[PET-OMat-S (machine-learned potential)] PtNiGe2 (space group Pmc21), +1% uniaxial strain along [001]: volume per atom = 15.3 A^3/atom
[DFT-PBEsol] MoSi2-type CuHf₂, -1.2% uniaxial strain along [001]: volume per atom = 18.0 A^3/atom; vs expt.: unstrained CuHf2 (I4/mmm): volume = 18.64 Å³/atom (diffraction)
[DFT (LDA)] Al₂Cu₃Ni₃ (space group R3m), at 3 GPa: volume per atom = 10.9 A^3/atom
[DFT-PBE] GaAgSSe, 2D form, on the lattice of InGaSSe: mean nearest-neighbor separation = 2.474 Å, thickness between the outermost atoms = 4.725 Å, average nearest-neighbor distance at the 4-coordinate Ag site = 2.515 Å
[DFT-PBE] Hf₂YCsO₆ (space group P4/mmm): formation energy = -3.12 eV atom⁻¹
[PET-MAD-S 1.6 (machine-learned potential)] Mo₂NbTa₂C₅ (space group I4/mmm): formation energy = -0.39 eV atom⁻¹
[PW91] β-Nb₂N (space group P3̄1m): calculated band-gap energy = 0.00 eV; vs expt.: Nb2N (phase not stated): band gap = 0 eV (a metal, no gap)
[DFT-PBE] AlCo₄Mn₂₄ (space group I4̄3m): length of lattice vector a = 8.606 Å